Relaxed structures from a DFT study of interstitial Au in MoSi2 (P6222)

They can include metastable forms and reference structures, such as a clean host or a free molecule. Learned potentials proposed many of the starting structures, and made any amorphous part.

A periodic cell (AuMo24Si48, charge -2, atomic moments summing to 0.8 μB), relaxed in r2SCAN with forces of up to 0.18 eV/Å left:
73
Lattice="0 -7.9397 -6.5772 0 -7.9397 6.5772 -9.1679 0 -6.5772" pbc="T T T"
Si -8.022 -8.658 -10.9
Si -5.652 -8.586 -8.725
Si -8.046 -7.369 -8.721
Mo -5.731 -5.97 -8.745
Si -7.972 -4.662 -8.732
Mo -7.848 -9.988 -8.558
Si -9.041 -14.608 -6.573
Si -4.575 -9.225 -6.565
Mo -2.276 -7.947 -6.572
Si -9.125 -6.66 -6.562
Si -4.54 -6.601 -6.56
Mo -9.157 -4.014 -6.588
Si -9.146 -1.302 -6.605
Si -6.83 -13.262 -6.538
Si -6.794 -10.679 -6.502
Si -9.145 -9.302 -6.522
Mo -6.835 -7.899 -6.53
Si -6.873 -5.279 -6.535
Mo -4.68 -3.925 -6.461
Si -6.883 -2.695 -6.53
Mo -8.996 -12.015 -6.42
Mo -1.2 -9.969 -4.587
Si -3.401 -11.229 -4.451
Si -5.727 -15.271 -4.359
Si -5.733 -12.578 -4.388
Mo -5.731 -9.921 -4.389
Si -7.999 -8.607 -4.377
Si -3.47 -8.587 -4.4
Si -5.699 -7.274 -4.376
Mo -7.984 -5.967 -4.378
Mo -7.953 -13.969 -4.316
Si -7.942 -11.278 -4.335
Si -1.068 -7.369 -4.342
Mo -3.424 -5.984 -4.321
Si -5.776 -4.627 -4.341
Si -1.085 -4.619 -4.285
Si -3.453 -3.38 -4.282
Si -8.03 -3.297 -4.346
Mo -5.759 -1.979 -4.334
Si -0.656 -11.145 -2.574
Si -3.798 -12.567 -2.512
Mo -1.028 -14 -2.281
Mo -3.517 -9.847 -2.28
Si -3.409 -15.187 -2.168
Mo -7.991 -9.942 -2.172
Si -1.105 -8.69 -2.175
Si -5.698 -8.584 -2.21
Si -8.011 -7.319 -2.207
Si -3.45 -7.323 -2.186
Mo -5.708 -5.989 -2.167
Mo -1.126 -6.003 -2.176
Si -1.145 -3.346 -2.153
Mo -3.423 -2.002 -2.168
Si -5.793 -11.216 -2.145
Si -7.915 -4.666 -2.132
Si -3.392 -4.663 -2.147
Si -5.709 -3.35 -2.139
Au -2.206 -11.881 -1.119
Si -4.67 -9.25 -0.003
Mo -6.856 -7.97 0.013
Mo -2.261 -7.934 0.04
Si -4.564 -6.676 -0.009
Si -2.279 -5.288 -0.005
Mo -4.542 -4.009 0.018
Si -2.29 -2.729 -0.049
Si -2.019 -13.556 0.338
Si -2.513 -10.274 0.371
Mo -3.454 -6.014 2.127
Si -1.065 -7.313 2.199
Si -1.161 -4.656 2.157
Mo -1.108 -9.919 2.282
Si -3.477 -8.581 2.259
Si -1.083 -8.58 4.396

A periodic cell (AuMo24Si48, charge -3, atomic moments summing to 3.4 μB), relaxed in r2SCAN with forces of up to 0.22 eV/Å left:
73
Lattice="0 -7.9397 -6.5772 0 -7.9397 6.5772 -9.1679 0 -6.5772" pbc="T T T"
Au -9.122 -7.979 -12.067
Si -7.574 -8.588 -10.59
Si -5.702 -8.581 -8.754
Si -8.051 -7.223 -8.682
Mo -5.694 -5.921 -8.734
Si -7.969 -4.571 -8.733
Mo -8.018 -9.911 -8.628
Si -8.913 -14.225 -6.904
Mo -2.402 -7.979 -6.736
Si -6.768 -13.207 -6.554
Mo -4.576 -11.906 -6.555
Si -6.833 -10.624 -6.554
Si -4.587 -9.231 -6.611
Mo -6.866 -7.915 -6.555
Si -4.572 -6.644 -6.601
Si -6.862 -5.239 -6.563
Mo -4.56 -3.987 -6.551
Si -6.879 -2.623 -6.603
Mo -9.148 -11.891 -6.548
Si -9.164 -9.209 -6.533
Si -9.152 -6.638 -6.54
Mo -5.639 -1.945 -4.484
Si -5.66 -15.153 -4.435
Si -7.953 -11.269 -4.378
Mo -5.676 -9.918 -4.416
Si -3.459 -8.673 -4.434
Si -8.01 -8.57 -4.42
Si -5.682 -7.272 -4.403
Mo -3.43 -5.953 -4.394
Mo -7.987 -5.945 -4.386
Si -1.118 -4.667 -4.387
Si -5.764 -4.561 -4.4
Si -3.371 -3.34 -4.4
Si -8.003 -3.248 -4.371
Si -5.721 -12.54 -4.337
Si -3.418 -11.273 -4.341
Mo -7.919 -13.795 -4.24
Mo -1.23 -10.018 -4.224
Si -1.515 -7.311 -4.057
Mo -1.141 -13.865 -2.263
Mo -7.992 -9.892 -2.327
Si -7.991 -7.305 -2.28
Mo -5.656 -5.9 -2.252
Si -3.5 -15.22 -2.223
Si -3.418 -12.579 -2.166
Si -1.183 -11.285 -2.155
Si -5.734 -11.236 -2.168
Mo -3.456 -9.947 -2.152
Si -5.648 -8.586 -2.232
Si -3.461 -7.297 -2.173
Si -7.941 -4.575 -2.22
Si -3.429 -4.6 -2.191
Si -5.713 -3.29 -2.207
Si -1.18 -3.327 -2.222
Mo -3.479 -2.009 -2.247
Si -1.099 -8.636 -2.102
Mo -1.172 -5.912 -2.119
Si -0.212 -1.688 -0.384
Mo -6.711 -7.87 -0.163
Si -2.271 -13.255 -0.005
Si -2.285 -10.633 0.011
Si -4.549 -9.208 -0.036
Mo -2.263 -7.927 0.011
Si -4.538 -6.618 -0.03
Si -2.309 -5.246 0.026
Si -2.349 -2.669 0.034
Mo -0.043 -4.015 0.072
Mo -1.149 -9.917 2.174
Si -3.436 -8.576 2.168
Si -1.12 -7.265 2.164
Mo -3.435 -5.95 2.183
Si -1.175 -4.606 2.218
Si -1.127 -8.539 4.287

A periodic cell (AuMo54Si108, charge -2, atomic moments summing to 0.8 μB), relaxed in r2SCAN with forces of up to 0.11 eV/Å left:
163
Lattice="0 0 13.1544 13.7519 0 0 6.876 11.9095 0" pbc="T T T"
Si 13.732 1.306 0.032
Si 6.881 2.637 0.036
Si 11.463 2.673 0.018
Mo 4.586 4.019 0.016
Mo 9.189 4.014 0.047
Si 6.892 5.269 0.003
Si 11.46 5.256 0.012
Si 9.175 6.638 0.01
Si 4.604 6.661 0.001
Mo 11.477 7.899 0.02
Mo 16.07 7.933 0
Si 18.361 9.24 0.01
Si 6.873 10.62 0.018
Si 16.098 10.591 0.039
Mo 18.37 11.897 0.029
Mo 2.196 0.06 0.067
Si 9.237 1.268 0.072
Mo 13.913 11.836 0.135
Si 4.339 1.663 0.341
Si 11.727 10.268 0.312
Si 8.104 0.646 2.233
Si 12.621 0.658 2.218
Mo 10.34 1.991 2.219
Mo 14.859 2.02 2.222
Si 8.011 3.334 2.204
Si 12.592 3.328 2.208
Si 3.383 3.358 2.226
Si 5.769 4.647 2.203
Si 10.345 4.624 2.21
Si 14.901 4.635 2.193
Mo 8.021 5.969 2.199
Mo 12.611 5.956 2.197
Mo 17.193 5.965 2.19
Si 5.725 7.299 2.195
Si 10.287 7.278 2.203
Si 14.904 7.288 2.198
Si 8.046 8.589 2.191
Si 12.675 8.561 2.225
Si 17.222 8.591 2.209
Mo 5.734 9.918 2.208
Mo 10.301 9.9 2.241
Mo 14.958 9.885 2.248
Si 7.969 11.266 2.204
Si 17.206 11.251 2.223
Si 3.407 0.61 2.268
Mo 5.74 2.029 2.272
Si 12.646 11.298 2.269
Si 1.101 0.654 4.388
Si 5.706 0.655 4.408
Si 10.3 0.654 4.408
Mo 3.413 1.988 4.385
Mo 8.038 1.992 4.394
Mo 12.595 1.989 4.403
Si 10.329 3.326 4.402
Si 14.904 3.34 4.388
Si 5.749 3.355 4.395
Si 3.404 4.642 4.385
Si 8.002 4.63 4.391
Si 12.576 4.623 4.39
Mo 5.735 5.97 4.38
Mo 10.308 5.953 4.388
Mo 14.895 5.958 4.38
Si 8.031 7.29 4.386
Si 12.626 7.282 4.395
Si 17.215 7.296 4.387
Si 5.708 8.587 4.392
Si 10.287 8.569 4.393
Si 14.879 8.571 4.397
Mo 8.004 9.919 4.389
Mo 12.605 9.919 4.386
Mo 17.211 9.925 4.412
Si 10.325 11.244 4.408
Si 14.94 11.256 4.402
Si 19.487 11.257 4.4
Si 4.541 1.288 6.508
Si 6.875 2.698 6.545
Mo 4.557 4.023 6.536
Mo 9.135 11.902 6.55
Mo 13.743 11.887 6.546
Mo 11.451 0.001 6.592
Si 9.159 1.298 6.587
Si 13.726 1.293 6.572
Si 2.266 2.684 6.558
Si 11.442 2.667 6.59
Mo 9.161 3.975 6.584
Mo 13.732 3.981 6.566
Si 6.869 5.279 6.585
Si 11.448 5.266 6.582
Si 16.033 5.283 6.562
Si 4.574 6.633 6.568
Si 9.157 6.622 6.586
Si 13.746 6.628 6.572
Mo 6.867 7.926 6.583
Mo 11.456 7.92 6.571
Mo 16.042 7.93 6.567
Si 9.139 9.214 6.557
Si 13.758 9.239 6.57
Si 18.333 9.232 6.588
Si 6.852 10.597 6.569
Si 11.442 10.593 6.553
Si 16.045 10.614 6.584
Mo 5.637 1.964 8.556
Si 3.435 0.691 8.666
Mo 14.836 2.006 8.73
Si 3.374 3.353 8.717
Si 14.894 4.634 8.747
Si 12.645 8.553 8.739
Mo 10.266 9.881 8.693
Mo 14.942 9.909 8.741
Si 12.557 11.237 8.702
Si 7.958 11.267 8.726
Si 8.011 0.687 8.773
Si 12.603 0.652 8.769
Mo 10.298 1.981 8.782
Si 7.982 3.277 8.8
Si 12.571 3.322 8.763
Si 5.738 4.588 8.759
Si 10.316 4.609 8.782
Mo 8.014 5.935 8.787
Mo 12.602 5.941 8.76
Mo 17.181 5.959 8.757
Si 5.703 7.27 8.769
Si 10.285 7.277 8.774
Si 14.886 7.283 8.755
Si 8.024 8.555 8.762
Si 17.204 8.586 8.762
Mo 5.724 9.915 8.772
Si 17.16 11.259 8.781
Si 6.213 0.773 10.555
Si 9.924 11.281 10.627
Mo 12.704 9.829 10.842
Mo 3.335 2.061 10.85
Si 5.758 3.254 10.944
Si 14.894 3.35 10.92
Si 3.413 4.617 10.933
Si 12.645 7.289 10.939
Si 14.907 8.567 10.928
Si 10.33 0.625 10.995
Si 1.054 0.716 10.966
Mo 12.602 1.994 10.966
Si 10.364 3.337 10.991
Si 8.007 4.58 10.982
Si 12.584 4.631 10.958
Mo 5.73 5.932 10.962
Mo 10.323 5.961 10.967
Mo 14.902 5.953 10.953
Si 8.06 7.28 10.968
Si 17.22 7.271 10.952
Si 5.695 8.559 10.96
Si 10.332 8.615 10.957
Mo 7.987 9.905 10.95
Mo 17.216 9.898 10.972
Si 14.994 11.223 10.997
Si 19.492 11.25 10.97
Mo 8.19 1.951 11.146
Au 4.66 0.042 12.013
Si 2.196 2.704 13.123
Si 16.05 5.287 13.145
Si 13.764 6.631 13.148
Mo 6.889 7.949 13.15
Si 13.874 9.23 13.131
Si 9.194 9.278 13.147
Mo 13.746 3.98 13.15

A periodic cell (AuMo54Si108, atomic moments summing to 0.8 μB), relaxed in r2SCAN:
163
Lattice="0 0 13.1544 13.7519 0 0 6.876 11.9095 0" pbc="T T T"
Mo 12.586 5.929 2.132
Si 14.874 7.218 2.111
Si 10.25 7.306 2.146
Si 17.256 8.569 2.146
Si 12.629 8.659 2.11
Mo 14.915 9.947 2.133
Si 8.043 0.646 2.191
Si 3.441 0.661 2.168
Si 12.628 0.654 2.185
Mo 1.148 1.976 2.182
Mo 5.728 1.99 2.181
Mo 10.313 1.982 2.199
Si 3.437 3.305 2.168
Si 8.002 3.312 2.186
Si 12.585 3.32 2.191
Si 5.757 4.611 2.175
Si 10.321 4.597 2.179
Si 14.951 4.578 2.168
Mo 3.49 5.929 2.157
Mo 8.021 5.95 2.188
Si 5.729 7.278 2.181
Si 8.024 8.598 2.18
Mo 5.732 9.926 2.189
Mo 10.261 9.946 2.156
Si 7.996 11.264 2.174
Si 12.554 11.297 2.168
Si 17.185 11.279 2.178
Si 12.176 7.339 4.043
Si 15.332 8.537 4.043
Si 3.455 4.584 4.346
Mo 15.02 5.88 4.301
Mo 12.488 9.996 4.301
Si 10.299 11.291 4.346
Si 10.284 0.644 4.382
Si 1.118 0.658 4.373
Si 5.693 0.658 4.362
Mo 3.44 1.984 4.371
Mo 8.021 1.974 4.38
Mo 12.611 1.993 4.38
Si 5.76 3.308 4.373
Si 10.347 3.322 4.382
Si 14.937 3.308 4.362
Si 7.989 4.596 4.378
Si 12.62 4.653 4.383
Mo 5.753 5.941 4.382
Mo 10.268 5.939 4.367
Si 17.311 7.212 4.396
Si 8.024 7.286 4.382
Si 5.73 8.59 4.383
Si 10.196 8.663 4.394
Mo 8.003 9.937 4.381
Mo 17.238 9.937 4.368
Si 14.889 11.223 4.385
Si 19.517 11.281 4.378
Au 13.752 7.94 5.485
Mo 2.272 0.008 6.567
Mo 6.856 0.052 6.571
Si 4.577 1.318 6.57
Si 9.171 1.29 6.57
Si 13.739 1.277 6.576
Si 2.302 2.651 6.57
Si 6.891 2.692 6.576
Si 11.461 2.678 6.571
Mo 13.775 3.917 6.572
Mo 4.608 3.962 6.568
Mo 9.176 3.982 6.567
Si 16.16 5.22 6.561
Si 6.892 5.269 6.581
Si 11.477 5.315 6.57
Si 4.632 6.622 6.61
Si 9.15 6.651 6.594
Mo 6.878 7.94 6.578
Mo 16.176 7.87 6.65
Mo 11.332 8.009 6.648
Si 18.356 9.227 6.594
Si 9.123 9.257 6.609
Si 6.864 10.609 6.582
Si 16.029 10.56 6.573
Si 11.346 10.658 6.56
Mo 18.332 11.897 6.567
Si 14.023 6.266 6.92
Si 13.482 9.613 6.921
Si 12.62 0.644 8.766
Si 3.438 0.659 8.771
Si 8.055 0.665 8.774
Mo 1.143 1.98 8.771
Mo 5.732 1.989 8.771
Mo 10.314 1.984 8.761
Si 3.44 3.309 8.771
Si 8.01 3.324 8.766
Si 12.574 3.303 8.774
Si 5.757 4.617 8.779
Si 10.335 4.621 8.764
Si 14.956 4.586 8.807
Mo 3.482 5.922 8.806
Mo 12.59 5.935 8.833
Mo 8.014 5.953 8.78
Si 5.732 7.283 8.786
Si 10.245 7.299 8.788
Si 14.938 7.33 8.849
Si 12.566 8.549 8.848
Si 8.023 8.595 8.786
Si 17.262 8.58 8.789
Mo 5.738 9.925 8.78
Mo 14.911 9.943 8.836
Mo 10.27 9.956 8.805
Si 7.997 11.261 8.778
Si 12.549 11.291 8.807
Si 17.171 11.257 8.764
Si 1.121 0.648 10.956
Si 5.71 0.661 10.971
Si 10.301 0.652 10.955
Mo 3.44 1.984 10.957
Mo 8.027 1.988 10.958
Mo 12.604 1.982 10.959
Si 5.756 3.321 10.957
Si 10.329 3.317 10.955
Si 14.92 3.307 10.971
Si 3.424 4.602 10.965
Si 8.003 4.616 10.962
Si 12.581 4.598 10.971
Mo 5.745 5.954 10.974
Mo 10.299 5.952 10.97
Mo 14.908 5.952 10.969
Si 8.033 7.288 10.968
Si 12.623 7.281 10.989
Si 17.229 7.287 10.971
Si 5.722 8.59 10.968
Si 10.278 8.592 10.971
Si 14.885 8.597 10.99
Mo 8.012 9.926 10.973
Mo 12.6 9.928 10.969
Mo 17.208 9.927 10.97
Si 10.33 11.277 10.964
Si 14.926 11.28 10.971
Si 19.504 11.262 10.962
Mo 2.285 0.011 13.135
Mo 6.872 0.01 13.143
Mo 11.463 0.008 13.146
Si 4.582 1.309 13.142
Si 13.752 1.301 13.147
Si 2.296 2.659 13.142
Si 6.878 2.668 13.147
Mo 4.592 3.958 13.135
Mo 9.167 3.96 13.147
Mo 13.757 3.958 13.143
Si 11.444 5.252 13.139
Si 16.057 5.259 13.14
Si 4.603 6.639 13.146
Si 9.156 6.632 13.14
Si 13.746 6.63 13.123
Mo 11.456 7.944 13.139
Mo 16.051 7.933 13.14
Si 9.151 9.239 13.145
Si 13.759 9.247 13.122
Si 18.35 9.247 13.14
Si 11.448 10.618 13.14
Si 16.061 10.625 13.14
Si 9.169 1.306 13.152
Si 11.461 2.662 13.153
Si 6.879 5.264 13.151
Mo 6.877 7.939 13.15
Si 6.876 10.613 13.151

A periodic cell (AuMo54Si108, charge +1), relaxed in r2SCAN with forces of up to 0.23 eV/Å left:
163
Lattice="0 0 13.1544 13.7519 0 0 6.876 11.9095 0" pbc="T T T"
Si 11.477 2.627 0.003
Si 2.41 2.719 0.01
Mo 4.605 3.98 0.001
Mo 9.175 3.959 0.002
Si 11.457 5.261 0
Si 16.051 5.288 -0.001
Si 4.579 6.622 -0.001
Si 9.173 6.65 0
Mo 16.024 7.931 0.001
Mo 11.454 7.952 0.002
Si 18.218 9.191 0.011
Si 9.152 9.284 0.004
Au 0.002 0 1.094
Si 3.561 0.726 2.178
Si 8.025 0.654 2.19
Mo 5.75 1.997 2.19
Mo 10.269 1.997 2.203
Si 7.99 3.341 2.195
Si 12.618 3.284 2.186
Si 3.455 3.352 2.227
Si 5.76 4.63 2.199
Si 10.347 4.618 2.19
Si 14.94 4.632 2.21
Mo 12.616 5.944 2.188
Mo 3.44 5.954 2.196
Mo 8.017 5.964 2.188
Si 5.691 7.278 2.21
Si 10.284 7.291 2.19
Si 14.871 7.28 2.199
Si 8.013 8.625 2.186
Si 12.641 8.569 2.195
Si 17.176 8.558 2.227
Mo 10.363 9.912 2.204
Mo 14.881 9.912 2.191
Si 17.07 11.183 2.18
Si 12.606 11.256 2.19
Mo 1.266 2.06 2.269
Mo 19.366 9.849 2.269
Si 12.174 0.595 2.532
Si 8.458 11.317 2.533
Si 10.247 0.634 4.428
Si 5.727 0.66 4.391
Mo 3.49 2.006 4.419
Mo 8.017 1.989 4.386
Mo 12.588 2.01 4.438
Si 5.755 3.327 4.398
Si 10.318 3.341 4.395
Si 14.953 3.361 4.404
Si 3.435 4.634 4.403
Si 8 4.628 4.385
Si 12.586 4.62 4.38
Mo 5.729 5.947 4.392
Mo 10.314 5.955 4.373
Mo 14.899 5.963 4.392
Si 8.042 7.29 4.381
Si 12.628 7.282 4.386
Si 17.194 7.275 4.403
Si 5.676 8.549 4.405
Si 10.31 8.569 4.395
Si 14.873 8.583 4.399
Mo 8.041 9.901 4.438
Mo 12.612 9.92 4.386
Mo 17.138 9.903 4.42
Si 14.901 11.25 4.392
Si 10.382 11.276 4.428
Si 1.123 0.726 4.465
Si 19.505 11.184 4.465
Mo 2.298 0.005 6.584
Mo 6.877 0.001 6.572
Si 4.602 1.299 6.582
Si 9.155 1.308 6.589
Si 13.746 1.31 6.605
Si 2.305 2.682 6.587
Si 6.879 2.678 6.576
Si 11.446 2.687 6.588
Mo 4.591 3.983 6.59
Mo 9.168 3.977 6.577
Mo 13.757 3.98 6.582
Si 6.879 5.271 6.579
Si 11.46 5.278 6.573
Si 16.047 5.28 6.583
Si 4.582 6.63 6.583
Si 9.169 6.633 6.573
Si 13.751 6.639 6.579
Mo 6.872 7.93 6.582
Mo 11.461 7.934 6.577
Mo 16.038 7.928 6.59
Si 9.183 9.223 6.587
Si 13.751 9.233 6.577
Si 18.324 9.229 6.587
Si 6.884 10.602 6.605
Si 11.474 10.603 6.589
Si 16.028 10.612 6.582
Mo 18.332 11.906 6.585
Si 12.624 0.661 8.739
Si 8.007 11.249 8.738
Si 3.476 0.655 8.757
Si 8.034 0.652 8.76
Mo 1.154 1.987 8.761
Mo 5.746 1.984 8.755
Mo 10.305 1.986 8.763
Si 3.426 3.336 8.761
Si 8.004 3.322 8.764
Si 12.581 3.341 8.757
Si 5.759 4.618 8.768
Si 10.331 4.624 8.77
Si 14.92 4.636 8.755
Mo 3.44 5.955 8.771
Mo 8.029 5.951 8.768
Mo 12.603 5.958 8.768
Si 5.711 7.274 8.755
Si 10.3 7.286 8.771
Si 14.872 7.292 8.768
Si 8.05 8.569 8.756
Si 12.626 8.588 8.764
Si 17.205 8.574 8.762
Mo 10.327 9.924 8.763
Mo 14.886 9.925 8.755
Mo 19.478 9.922 8.761
Si 12.597 11.257 8.76
Si 17.155 11.255 8.757
Si 1.191 0.61 10.879
Si 10.242 0.64 10.94
Si 5.731 0.657 10.941
Mo 3.484 2.02 10.922
Mo 12.593 2.014 10.905
Si 5.758 3.321 10.946
Si 14.958 3.354 10.917
Si 12.576 4.644 10.949
Si 8.053 7.266 10.949
Si 5.671 8.556 10.917
Si 14.87 8.589 10.946
Mo 8.034 9.896 10.905
Mo 17.144 9.891 10.922
Si 10.386 11.27 10.94
Si 14.897 11.253 10.941
Si 19.437 11.301 10.878
Mo 8.015 1.988 10.95
Si 10.334 3.32 10.963
Si 3.437 4.63 10.952
Si 8.007 4.614 10.958
Mo 5.729 5.947 10.957
Mo 10.314 5.955 10.97
Mo 14.899 5.962 10.957
Si 12.621 7.296 10.958
Si 17.192 7.28 10.952
Si 10.294 8.59 10.964
Mo 12.613 9.922 10.95
Si 14.03 1.666 12.81
Si 6.597 10.244 12.809
Mo 6.877 0.001 13.147
Mo 2.413 0.065 13.077
Si 4.629 1.315 13.117
Si 9.148 1.288 13.134
Si 6.89 2.672 13.145
Mo 13.766 4.018 13.14
Si 6.888 5.249 13.148
Si 13.741 6.662 13.148
Mo 6.864 7.894 13.139
Si 13.74 9.239 13.145
Si 11.481 10.623 13.134
Si 16 10.595 13.117
Mo 18.216 11.846 13.077

A periodic cell (AuMo54Si108, charge -1), relaxed in r2SCAN with forces of up to 0.10 eV/Å left:
163
Lattice="0 0 13.1544 13.7519 0 0 6.876 11.9095 0" pbc="T T T"
Si 9.161 1.294 0.002
Si 11.43 2.669 0.001
Mo 4.583 3.982 0.006
Mo 9.16 3.976 0.011
Mo 13.736 3.989 0.005
Si 11.433 5.276 0.001
Si 13.731 6.658 -0.001
Mo 6.871 7.948 0.002
Mo 16.035 7.958 -0.001
Si 18.327 9.25 0.002
Si 6.865 10.607 -0.001
Mo 18.322 11.894 0.013
Mo 5.79 1.957 2.143
Mo 14.873 1.959 2.132
Si 3.415 3.25 2.121
Si 14.919 4.693 2.122
Si 3.495 0.603 2.163
Si 8.044 0.642 2.178
Si 12.606 0.625 2.187
Mo 10.304 1.981 2.196
Si 8.014 3.305 2.187
Si 12.536 3.332 2.161
Si 5.796 4.597 2.16
Si 10.313 4.626 2.193
Mo 8.025 5.953 2.19
Mo 12.555 5.973 2.169
Mo 17.201 5.983 2.151
Si 5.718 7.308 2.185
Si 10.287 7.289 2.179
Si 14.85 7.321 2.184
Si 8.039 8.584 2.181
Si 12.612 8.594 2.171
Si 17.206 8.589 2.199
Mo 10.319 9.906 2.176
Mo 14.902 9.927 2.185
Mo 19.462 9.925 2.189
Si 12.607 11.239 2.168
Si 17.166 11.247 2.194
Si 7.992 11.251 2.192
Si 14.48 3.361 4.052
Si 3.84 4.56 4.073
Si 5.754 0.615 4.349
Mo 3.577 1.908 4.275
Mo 14.788 6.012 4.325
Mo 7.991 9.888 4.345
Si 10.383 11.224 4.329
Si 10.282 0.627 4.387
Si 1.15 0.666 4.366
Mo 8.042 1.972 4.387
Mo 12.565 1.969 4.376
Si 5.832 3.234 4.397
Si 10.318 3.311 4.395
Si 8.013 4.617 4.391
Si 12.495 4.683 4.414
Mo 5.765 5.959 4.371
Mo 10.297 5.959 4.389
Si 8.049 7.302 4.376
Si 12.599 7.312 4.355
Si 17.186 7.254 4.399
Si 5.708 8.587 4.379
Si 10.282 8.588 4.371
Si 14.864 8.594 4.372
Mo 12.629 9.908 4.366
Mo 17.184 9.914 4.397
Si 14.931 11.246 4.377
Si 19.509 11.253 4.388
Au 2.289 3.899 5.534
Mo 9.273 11.788 6.416
Mo 11.473 0.017 6.578
Si 4.658 1.235 6.559
Si 9.184 1.302 6.59
Si 13.807 1.336 6.602
Si 6.908 2.646 6.611
Si 11.45 2.679 6.612
Mo 9.165 3.969 6.585
Si 6.884 5.251 6.602
Si 11.413 5.284 6.621
Si 4.571 6.587 6.583
Si 9.151 6.638 6.585
Si 13.643 6.683 6.577
Mo 6.869 7.922 6.576
Mo 11.442 7.943 6.576
Mo 16.033 7.984 6.593
Si 9.159 9.209 6.555
Si 18.35 9.231 6.576
Si 13.749 9.258 6.578
Si 6.905 10.624 6.562
Si 11.491 10.589 6.553
Si 16.061 10.637 6.586
Mo 13.783 11.899 6.569
Mo 4.708 3.904 6.668
Mo 13.623 4.035 6.68
Si 15.787 5.622 6.921
Si 2.467 2.189 6.984
Si 8.022 11.292 8.748
Si 3.415 0.651 8.779
Si 8.038 0.657 8.782
Si 12.643 0.676 8.784
Mo 5.763 1.953 8.802
Mo 10.299 1.991 8.786
Si 8.01 3.316 8.788
Si 12.529 3.345 8.824
Si 3.424 3.359 8.844
Si 5.784 4.612 8.796
Si 10.305 4.632 8.795
Mo 8.026 5.964 8.782
Mo 12.554 6 8.814
Mo 17.203 6.008 8.84
Si 5.713 7.3 8.77
Si 10.279 7.298 8.782
Si 14.841 7.33 8.817
Si 8.036 8.608 8.762
Si 12.605 8.609 8.777
Si 17.227 8.622 8.782
Mo 5.739 9.936 8.758
Mo 10.309 9.934 8.764
Mo 14.897 9.937 8.772
Si 12.583 11.266 8.765
Si 17.18 11.277 8.776
Si 14.865 4.612 8.877
Mo 14.874 2.075 8.97
Si 1.096 0.637 10.994
Si 5.701 0.645 10.962
Si 10.289 0.658 10.976
Mo 3.447 2.002 10.995
Mo 8.024 1.99 10.976
Mo 12.54 1.984 11.006
Si 5.749 3.316 10.974
Si 10.311 3.323 10.98
Si 14.898 3.356 11.03
Si 3.423 4.642 10.992
Si 8.002 4.628 10.971
Si 12.552 4.633 10.986
Mo 5.738 5.963 10.97
Mo 10.289 5.965 10.979
Mo 14.883 5.985 10.986
Si 8.034 7.304 10.963
Si 12.613 7.316 10.973
Si 17.213 7.324 10.982
Si 5.713 8.605 10.959
Si 10.28 8.604 10.955
Si 14.871 8.616 10.977
Mo 8.009 9.931 10.96
Mo 12.595 9.932 10.955
Mo 17.189 9.935 10.96
Si 10.326 11.268 10.962
Si 14.918 11.269 10.957
Si 19.486 11.263 10.958
Si 4.595 1.29 13.142
Si 13.721 1.284 13.148
Si 2.28 2.673 13.134
Si 6.888 2.679 13.145
Si 6.88 5.28 13.146
Si 16.048 5.289 13.133
Si 4.592 6.658 13.148
Mo 11.448 7.951 13.141
Si 9.158 9.244 13.144
Si 13.743 9.255 13.146
Si 11.454 10.603 13.139
Mo 13.757 11.895 13.135
Si 9.157 6.65 13.153
Si 16.039 10.612 13.151
Mo 9.166 11.9 13.153

A periodic cell (AuMo24Si48, charge +1), relaxed in HSE06 with forces of up to 0.24 eV/Å left:
73
Lattice="0 -7.9397 -6.5772 0 -7.9397 6.5772 -9.1679 0 -6.5772" pbc="T T T"
Si -7.608 -8.547 -10.631
Si -7.962 -4.604 -8.765
Mo -8.006 -9.948 -8.714
Si -5.689 -8.576 -8.736
Si -8.061 -7.22 -8.699
Mo -5.697 -5.933 -8.737
Si -8.915 -14.224 -6.919
Mo -2.395 -8.023 -6.657
Si -6.783 -13.17 -6.575
Mo -9.161 -11.877 -6.584
Mo -4.583 -11.909 -6.56
Si -6.858 -10.607 -6.566
Si -4.614 -9.252 -6.594
Mo -6.883 -7.931 -6.573
Si -4.586 -6.658 -6.587
Si -6.871 -5.253 -6.57
Si -6.882 -2.615 -6.569
Mo -4.582 -3.97 -6.545
Au 0 -7.942 -5.488
Si -5.632 -15.153 -4.398
Si -7.986 -11.269 -4.378
Mo -5.732 -9.917 -4.393
Si -3.539 -8.663 -4.394
Si -8.033 -8.599 -4.411
Si -5.726 -7.274 -4.399
Mo -3.47 -5.958 -4.385
Mo -8.029 -5.943 -4.395
Si -1.127 -4.683 -4.408
Si -5.783 -4.59 -4.392
Si -8.043 -3.256 -4.41
Si -3.389 -3.348 -4.392
Mo -5.702 -1.98 -4.387
Mo -7.911 -13.836 -4.308
Si -5.731 -12.537 -4.342
Si -3.441 -11.281 -4.344
Mo -1.26 -9.98 -4.313
Si -1.561 -7.329 -4.058
Si -7.999 -7.329 -2.274
Si -3.495 -15.24 -2.203
Mo -1.172 -13.879 -2.246
Si -3.434 -12.577 -2.159
Si -1.213 -11.276 -2.188
Si -5.74 -11.243 -2.159
Mo -8.003 -9.942 -2.244
Mo -3.477 -9.948 -2.16
Si -5.68 -8.582 -2.202
Si -3.485 -7.305 -2.161
Mo -5.691 -5.916 -2.235
Si -7.967 -4.587 -2.244
Si -3.444 -4.62 -2.194
Si -1.209 -3.355 -2.246
Si -5.729 -3.322 -2.194
Mo -3.485 -2.025 -2.236
Si -1.115 -8.659 -2.122
Mo -1.17 -5.934 -2.136
Si -0.257 -1.657 -0.342
Mo -6.769 -7.856 -0.082
Si -2.286 -13.263 0.009
Si -2.295 -10.627 0.008
Si -4.581 -9.223 -0.011
Si 0 -9.23 0.024
Mo -2.282 -7.948 0.005
Si -4.553 -6.627 -0.019
Si 0 -6.648 0.026
Si -2.31 -5.273 0.011
Mo -0.007 -4.004 -0.008
Si -2.387 -2.711 0.002
Mo -1.144 -9.932 2.181
Si -3.445 -8.603 2.179
Si -1.137 -7.28 2.165
Mo -3.442 -5.96 2.185
Si -1.185 -4.608 2.201
Si -1.177 -8.552 4.302
